Ti on 2-plane MgS on InP(110) by PBE => electron barrier Φe 0.555 eV, log10 of the gap-state density at midgap 12.85 per eV and cm², work of separation 1.12 J/m²
(11-22) trigonal LiAlS2 surface (space group P3m1) by r2SCAN+rVV10 => E_surf 0.5 J/m²
Si: silicon with 1 B, 1 P and 1 H added, and 1 Si removed, in charge state +1, structure c363ad by PBEsol => E − E_start -1.00 eV
orthorhombic RbNbO(SO4)2 (space group Pnma) by DFT-r2SCAN => magnetization M 0.0 μ_B/atom
Pd3Rh on Ir/Ru(0001) with an applied strain of +2% by RPBE => lowest energy of exchange with the subsurface layer 0.29 eV, offset of OH above the linear scaling relation -0.13 eV
cubic Sc2TcCo (space group Fm-3m) by DFT-r2SCAN => density ρ 6.26 g/cm3, signed distance to the hull of all other phases (positive above) 136 meV per atom, E_coh per atom 4.90 eV per atom, density of states at the Fermi level 0.60 per eV per atom
rhombohedral La2ScNi2 (space group R-3) by DFT-r2SCAN => enthalpy of formation -0.3 eV per atom
(10-17) rhombohedral Lu2C surface (space group R-3m) by DFT-PBE => E_surf 1.1 J/m²
hexagonal SrCuSb (space group P63/mmc) by r2SCAN+rVV10 => average volume per atom 26 Å^3/atom
hexagonal TlHf2ZrS6 (space group P-62m) by a learned potential, on slabs that it relaxed and DFT didn't => Wulff-averaged surface energy from slabs optimized by a machine learning interatomic potential without DFT relaxation 0.27 J/m², percentage area of the dominant form in the equilibrium habit, from slabs optimised with a machine-learned interatomic potential and not DFT 75 %, Wulff shape flatness (MLIP-relaxed slabs, no DFT relaxation) 5.8, elongation of the Wulff polyhedron based on surface slabs relaxed by a machine-learned force field instead of DFT 1, sphericity of the equilibrium crystal shape from slabs relaxed with a machine-learning potential rather than DFT 0.58
hexagonal KAs4O6I (space group P6/mmm) by optB86b-vdW => magnetization M 0.0 μ_B/atom
Sr2AsI (space group R-3m), interstitial H by r2SCAN+rVV10, against HSE06's band edges => donor ionization energy 0.82 eV, acceptor energy level EA measured from the top of the valence band 1.28 eV, depth of the defect's deepest level from the nearer band edge 0.82 eV
orthorhombic BaTh2Pt3 (space group Cmcm) by DFT-PBE => average volume per atom 27 Å^3/atom
chalcopyrite LiInTe2 by r2SCAN+rVV10 => enthalpy of formation -0.7 eV per atom
germanium-doped AlSb with a dopant concentration of 10^19.7 cm⁻³, grown at 900 °C and anion share 0 by r2SCAN => log10 of the hole concentration in cm⁻³ 19.70, decimal logarithm of the solubility in atoms per cubic centimetre 20.44, supersaturation expressed as a chemical potential difference -0.397 eV
rhombohedral Li2PbCl6 (space group R-3) by r2SCAN+rVV10 => enthalpy of formation -1.5 eV per atom
fluorite-type SrCl2 (space group Fm-3m) by DFT-HSE06 => theoretical E_gap 6.7 eV; vs lab value: band gap 7.5 eV (Cl K and L2)
orthorhombic KNiIn4 (space group Cmcm) by DFT-r2SCAN => density ρ 6.40 g/cm3, signed distance to the hull of all other phases (positive above) 93 meV per atom, E_coh per atom 2.67 eV per atom, density of states at the Fermi level 0.42 per eV per atom
rhombohedral LiAlO2 (space group R-3m) by DFT-r2SCAN => enthalpy of formation -3.0 eV per atom; vs lab value: LiAlO2 (phase not stated): formation enthalpy -1189.6 kJ/mol (298 K)
orthorhombic Zn3AsI3 (space group Amm2) by DFT-r2SCAN => enthalpy of formation -0.5 eV per atom
monoclinic Tl2Cd2O3 (space group C2/m) by DFT-HSE06 => theoretical lowest direct bandgap 1.87 eV
monoclinic CoTaTe2 (space group P21/c) by DFT-HSE06 => theoretical lowest direct bandgap 0.10 eV
rhombohedral MgGa2Se4 (space group R-3m) by HSE06+D3 => enthalpy of formation -0.9 eV per atom
orthorhombic Gd2Cu3 (space group Cmce) by DFT-r2SCAN => enthalpy of formation -0.2 eV per atom
Sr2MgO2Cl2 (space group I4/mmm) by DFT-r2SCAN => enthalpy of formation -2.9 eV per atom
trigonal HgCd2F6 (space group P-3m1) by r2SCAN+rVV10 => magnetization M 0.0 μ_B/atom
KBaScSi2O7 (space group P21/m) by DFT-r2SCAN => magnetization M 0.0 μ_B/atom
cubic KNaSiF6 (space group F-43m) by DFT-r2SCAN => density ρ 2.73 g/cm3, signed distance to the hull of all other phases (positive above) 15 meV per atom, E_coh per atom 4.69 eV per atom
rhombohedral RbYO2 (space group R-3m) by r2SCAN+rVV10 => average volume per atom 17 Å^3/atom
(10-12) hexagonal CaBeSi surface (space group P63/mmc) by DFT-r2SCAN => work function Φ 3.6 eV
hexagonal LaSmThAl6 (space group P6mm) by DFT-r2SCAN => density ρ 5.24 g/cm3, signed distance to the hull of all other phases (positive above) 33 meV per atom, density of states at the Fermi level 0.47 per eV per atom
ZnTe, doped with 10^20.7 cm⁻³ Li, grown at 1000 °C with anion share 1 by r2SCAN => log10 of the hole concentration in cm⁻³ 20.49, log10 of the compensating charge density in e/cm³ 19.19, decimal logarithm of the solubility in atoms per cubic centimetre 20.75, supersaturation expressed as a chemical potential difference -0.0135 eV